Calculated properties

Task: estimate the PBEsol result for an isolated sheet of Ti₃GeS₄Se₄ (remark: doubtful: the cell and its end members may not have kept one structure).
Answer: ΔE_mix vs. isostructural 2D TiSSe and 2D GeSSe 24.12 meV/atom

Q: What does RPBE give for a (10-10) film of Fe2Ni (about 10 Å thick ({211} on the underlying cubic axes), with Ru for the outermost Fe)?
A: The density of states within about 0.2 eV of the Fermi energy is 1.206 states/eV per atom, the spin polarization near E_F is -25.74 % and the maximum spin magnetic moment on a single atom is 2.653 μ_B.

Task: estimate the HSEsol result for a sheet of HfZrSn4S12.
Answer: IP 7.35 eV

Q: What does PBEsol give for ZrN (zirconium mononitride) (P6₃/mmc)?
A: The atomic volume is 11.8 Å³/atom.
Experiment gives ZrN (Fm-3m) a volume of 11.99 Å³/atom (diffraction).

Task: estimate the PET-MAD-S 1.6+D3(BJ) (machine-learned potential) result for InAl3Ga2As6 (P3m1).
Answer: formation energy -0.48 eV atom⁻¹

Q: What does HSE06@PBE give for InGaSSe (Cm)?
A: The theoretical band gap is 1.55 eV.

Q: What does PW91 give for Ga₂Al₂PN₃ (I4̄2m) (remark: doubtful)?
A: The m_h* (harmonic average over directions) is 0.671 m_e.

Task: estimate the MACE-MPA-0 (machine-learned potential) result for Pt₂AgCu₄Al₃ (Cm).
Answer: atomic volume 15.1 Å³/atom

Task: estimate the PBEsol result for the Nb_Fe defect in bcc iron (1 out of 32).
Answer: density of states within about 0.4 eV of the Fermi energy 0.879 states/eV per atom, spin polarization near E_F 28.06 %, net spin magnetization integrated over the cell 65.17 μ_B and maximum spin magnetic moment on a single atom 2.295 μ_B

Q: What does PET-OMat-S (machine-learned potential) give for Hf₃Ta₂C₅ (Immm)?
A: The compression modulus is 261 GPa.

Q: What does PBEsol give for TiNbC2 (R-3m)?
A: The atomic volume is 10.5 Å³/atom.

Q: What does vdW-DF-cx give for the B_Si defect in SnSiO₄ (Cmmm) (1 out of 4)?
A: The net spin magnetization integrated over the cell is 1 μ_B and the maximum spin magnetic moment on a single atom is 0.330 μ_B.

Q: What does PBEsol give for Ru (ruthenium metal) (Cmcm)?
A: The density of states within about 0.4 eV of the Fermi energy is 0.803 states/eV per atom, the direction-averaged Drude plasma frequency is 8.883 eV and the orientationally averaged ρλ figure of merit is 4.594 10⁻¹⁶ Ω m².
When Ru (P63/mmc) is measured, the product of resistivity and mean free path is 5.06 10⁻¹⁶ Ω m² (film, by Fuchs' model, Fuchs-Sondheimer fit of resistivity against thickness).

Q: What does BLYP give for the Bi_V defect in β1-divanadium hydride (1 out of 24) (remark: doubtful: it includes the strain energy of another functional's geometry)?
A: The energy of substitution is 1.31 eV.

Q: What does PBE+D3(BJ) give for BiTaS₂Se₂ (Cm)?
A: The formation energy is -0.52 eV atom⁻¹.

Q: What does RPBE give for TiVSi₂(100) (Immm) (3.4 Å thick film) (remark: doubtful: it includes the strain energy of another functional's geometry)?
A: The surface energy per unit area is 1.58 J m-2.